KNa2Tl3Br6 in C2/m by hybrid DFT (HSE06) → calculated electronic band gap 3.83 eV
monoclinic Ba₄Co₆F₁₉ in No. 5 by hybrid DFT (HSE06) → calculated electronic band gap 2.03 eV
monoclinic Ca₂Ru₂Si₂C in No. 12 by hybrid DFT (HSE06) → calculated electronic band gap 0.00 eV
monoclinic K₂Cu₂PdSe₄ in No. 12 by DFT (r2SCAN) → calculated electronic band gap 0.00 eV
cubic SrThF₆ in No. 225 by hybrid DFT (HSE06) → calculated electronic band gap 8.69 eV
TaNbW2S8 in Pmm2 by hybrid DFT (HSE06) → calculated electronic band gap 0.00 eV
cubic NbNi₄Ag in No. 216 by DFT (r2SCAN) → calculated electronic band gap 0.00 eV
monoclinic Li₄MnSbO₆ in No. 5 by hybrid DFT (HSE06) → calculated electronic band gap 2.82 eV
monoclinic CaBi₂O₄ in No. 12 by hybrid DFT (HSE06) → calculated electronic band gap 2.91 eV
monoclinic Bi₂O₃ in No. 6 by hybrid DFT (HSE06) → calculated electronic band gap 2.78 eV; vs experimental value: Bi2O3 (α, monoclinic, P21/c): band gap = 2.85 eV
LiGaUCl6 in P-31c by hybrid DFT (HSE06) → calculated electronic band gap 2.85 eV
α-ZrNCl in No. 59 by hybrid DFT (HSE06) → calculated electronic band gap 2.91 eV; vs experimental value: ZrNCl (R-3m): band gap = 2.5 eV
tetragonal Cs₃PCl₇ in No. 127 by hybrid DFT (HSE06) → calculated electronic band gap 1.02 eV
MnCoPt6 in C2/m by DFT (r2SCAN) → calculated electronic band gap 0.00 eV
RbLiPuO3 in P21/m by DFT (r2SCAN) → calculated electronic band gap 0.80 eV
monoclinic Na₂Si₂O₅ in No. 14 by hybrid DFT (HSE06) → calculated electronic band gap 6.33 eV
Li2MgTeSe4 in Imma by hybrid DFT (HSE06) → calculated electronic band gap 0.69 eV
triclinic C₆H₁₅F₄NS in No. 2 by r2SCAN+rVV10 → calculated electronic band gap 4.24 eV
cubic ZrNbAl₄ in No. 216 by DFT (r2SCAN) → calculated electronic band gap 0.00 eV
monoclinic C₁₆H₁₆FNO₃ in No. 4 by hybrid DFT (HSE06) → calculated electronic band gap 3.44 eV
monoclinic C₈H₁₂N₆NiO₆ in No. 14 by r2SCAN+rVV10 → calculated electronic band gap 3.42 eV
tetragonal Rh₂PdSn in No. 139 by hybrid DFT (HSE06) → calculated electronic band gap 0.00 eV
monoclinic BePuO₄(OH) in No. 15 by DFT (r2SCAN) → calculated electronic band gap 1.75 eV
triclinic LiAuF₅ in No. 2 by hybrid DFT (HSE06) → calculated electronic band gap 3.10 eV
hexagonal SrAu₂Zn₃ in No. 191 by DFT (r2SCAN) → calculated electronic band gap 0.00 eV
rhombohedral Mg₂AgZn₁₆ in No. 160 by DFT (r2SCAN) → calculated electronic band gap 0.00 eV
CaYP7O20 in C2/c by DFT (r2SCAN) → calculated electronic band gap 6.24 eV
VMoO5 in Cm by hybrid DFT (HSE06) → calculated electronic band gap 1.52 eV; vs experimental value: VMoO5 (P4/n): optical gap = 0.9 eV (direct allowed plot, lower of two edges, photoacoustic spectroscopy)
monoclinic P₂Se in No. 12 by r2SCAN+rVV10 → calculated electronic band gap 0.59 eV
tetragonal FeHgAsO in No. 129 by hybrid DFT (HSE06) → calculated electronic band gap 0.00 eV
α-ReO₂ by hybrid DFT (HSE06) → calculated electronic band gap 1.24 eV
monoclinic C₂₀H₁₄N₂O₂ in No. 14 by r2SCAN+rVV10 → calculated electronic band gap 1.63 eV